DFT results

| Formula | Symmetry | System | Theory | Remark | Result | measured |
|---|---|---|---|---|---|---|
| Sr$_2$Cu$_4$Ga$_3$Ge | No. 115 | - | r2SCAN | - | reflectance (450 nm) 60 %; reflectance (550 nm) 68 %; reflectance (633 nm) 74 %; reflectance (650 nm) 74 % | - |
| Cu$_2$FeOCl$_2$ | No. 36 | - | r2SCAN+U shifted to the HSE06 gap | - | refractive index at 589 nm (along a) 2.12; refractive index at 589 nm (along b) 2.17; refractive index at 589 nm (along c) 2.16 | - |
| La$_2$CuTiS$_5$ | No. 36 | - | r2SCAN | - | volume 20.6 Å³/atom | - |
| CsCrSnF$_6$ | No. 8 | - | r2SCAN+U | - | formation energy -2.87 eV/atom | - |
| K$_2$NaCdCl$_5$ | No. 36 | - | r2SCAN+rVV10 | - | volume 26.5 Å³/atom | - |
| Sn3Br5Cl | Cmmm | - | r2SCAN+rVV10 | - | volume 35.0 Å³/atom | - |
| CuO (copper monoxide) | No. 87 | - | r2SCAN | - | nearest neighbours (Cu–O) 1.94 Å | - |
| La$_3$PtNTe | No. 11 | - | r2SCAN+rVV10 | - | states at Fermi level with spin-orbit coupling 0.27 per eV per atom | - |
| Ca3SiO | Imma | - | GW (G0W0 from r2SCAN) | - | computed band gap 0.83 eV | band gap = 0.87 eV (powder, diffuse reflectance) |
| Mg$_3$Pt$_4$Zn | No. 139 | - | r2SCAN | metallic, and in good metals electrons carry most of the heat | bulk over shear modulus 2.26; longitudinal sound speed 4.35 km/s; transverse sound speed 2.30 km/s; mean sound speed 2.57 km/s; Debye temperature 309 K; minimum lattice thermal conductivity 0.82 W/(m K) | - |
| HfMnRh2 | P4/mmm | - | r2SCAN | - | colour CIELAB (L*) 78; colour CIELAB (a*) 1; colour CIELAB (b*) 3; colour CIELAB (C*) 3 | - |
| CaNiSn$_3$ | No. 65 | - | r2SCAN | - | quadrupole coupling size (Ni) 12.9 MHz; highest NQR line (Ni) 6.50 MHz | - |
| Bi5O7I | C2/m | - | r2SCAN+rVV10 | - | electrons per atom (filled shells, I 5p) 5.5; band centre from the valence band top (filled shells, I 5p) -0.94 eV | - |
| Nd2H2SeS | P-3m1 | - | r2SCAN shifted to the HSE06 gap | 4f levels left out | onset of direct absorption at 1 per μm 2.76 eV; computed onset above band gap 0.00 eV; onset of direct absorption at 10 per μm 3.61 eV; direct absorption at 589 nm 0.00 per μm; efficiency of an ideal solar cell 0.5 μm thick by direct absorption 7.5 % | - |
| V$_3$W$_2$Cr | No. 65 | - | r2SCAN | - | elastic constant (C11) 297 GPa; elastic constant (C12) 165 GPa; elastic constant (C13) 146 GPa; elastic constant (C22) 282 GPa; elastic constant (C23) 116 GPa; elastic constant (C33) 371 GPa | - |
| CsKCuSb | No. 63 | - | r2SCAN+rVV10 | - | electrons per atom (filled shells, Sb 5s) 1.7; band centre from the valence band top (filled shells, Sb 5s) -8.65 eV; electrons per atom (filled shells, Sb 5p) 4.6; band centre from the valence band top (filled shells, Sb 5p) -1.62 eV | - |
| Rb$_2$Sn$_3$Cl$_8$ | No. 12 | - | r2SCAN+SOC | - | valence spin splitting 0.00 meV; valence spin splitting coefficient α 0.00 eV Å; conduction spin splitting 0.00 meV; conduction spin splitting coefficient α 0.00 eV Å | - |
| C$_{16}$H$_{14}$MnN$_3$O$_4$ | No. 2 | - | r2SCAN+rVV10 | - | electrons per atom (filled shells, C 2p) 2.6; band centre from the valence band top (filled shells, C 2p) -5.46 eV; electrons per atom (filled shells, O 2p) 4.5; band centre from the valence band top (filled shells, O 2p) -5.82 eV | - |
| Y$_2$NiAu$_3$Al$_4$ | No. 115 | - | r2SCAN | - | mean Bader basin volume (Y) 16.1 Å³; mean Bader basin volume (Ni) 20.3 Å³; mean Bader basin volume (Au) 33.5 Å³; mean Bader basin volume (Al) 8.5 Å³ | - |
| Cd3Se2S | Cc | - | r2SCAN+rVV10 | - | field gradient Vzz (S) 0.48 ×10²¹ V/m²; field gradient's asymmetry (S) 0.31; quadrupole coupling size (S) 0.797 MHz; highest NQR line (S) 0.405 MHz | - |
| Mg$_3$VO$_4$ | No. 65 | - | r2SCAN+U | - | bulk over shear modulus 1.35; longitudinal sound speed 9.12 km/s; transverse sound speed 5.57 km/s; mean sound speed 6.15 km/s; Debye temperature 865 K; minimum lattice thermal conductivity 2.5 W/(m K) | - |
| CsPrSiTe$_4$ | No. 11 | - | r2SCAN+rVV10 | - | field gradient Vzz (Cs) 4.42 ×10²¹ V/m²; field gradient's asymmetry (Cs) 0.55; quadrupole coupling size (Cs) 0.366 MHz; highest NQR line (Cs) 0.076 MHz; field gradient Vzz (Si) -0.54 ×10²¹ V/m²; field gradient's asymmetry (Si) 0.30 | - |
| Fr$_2$CdSn | No. 63 | 119Sn Mössbauer spectrum | r2SCAN | - | isomer shift against CaSnO3 or SnO2 (Sn) 2.11 mm/s; quadrupole splitting (Sn) 0.34 mm/s; field gradient Vzz (Sn) -3.61 ×10²¹ V/m²; field gradient's asymmetry (Sn) 0.96 | - |
| Rb$_2$Na$_2$CeS$_4$ | No. 12 | - | HSE06 | - | computed band gap 2.14 eV | - |
| Ag$_4$Zn$_5$Ga$_2$ | No. 10 | - | r2SCAN | - | mean Bader charge (Ag) -0.21 e; mean Bader charge (Zn) 0.16 e; mean Bader charge (Ga) 0.01 e | - |
| CaMg2Br6 | C2/m | - | r2SCAN+rVV10 | - | formation energy -1.89 eV/atom | - |
| BaPr$_2$PdO$_5$ | No. 127 | - | r2SCAN | 4f levels left out | gap slope with pressure 23.3 meV/GPa; computed gap slope with log volume -3.05 eV; computed least direct gap slope with log volume -2.67 eV; hydrostatic bulk modulus 131 GPa | - |
| Pt$_3$AuAs$_8$ | No. 148 | - | r2SCAN | - | states at the Fermi level 0.33 per eV per atom | - |
| Rh$_4$CuGa$_3$ | No. 166 | - | r2SCAN | - | nearest neighbours (Rh–Ga) 2.53 Å; nearest neighbours (Rh–Cu) 2.60 Å | - |
| C$_{14}$H$_{11}$Br$_2$N | No. 4 | - | r2SCAN+rVV10 | - | bulk over shear modulus 2.76; longitudinal sound speed 2.97 km/s; transverse sound speed 1.47 km/s; mean sound speed 1.65 km/s; Debye temperature 224 K; minimum lattice thermal conductivity 0.68 W/(m K) | - |
| K$_2$ZrRe$_2$N$_6$ | No. 12 | - | r2SCAN+SOC | - | valence spin splitting 0.00 meV; valence spin splitting coefficient α 0.00 eV Å; conduction spin splitting 0.00 meV; conduction spin splitting coefficient α 0.00 eV Å | - |
| LaMnAgSi2 | I-4m2 | - | r2SCAN+SOC | - | magnetic anisotropy constant -0.41 MJ/m³; magnetic anisotropy energy -0.25 meV per magnetic atom; spin magnetisation 0.48 T | - |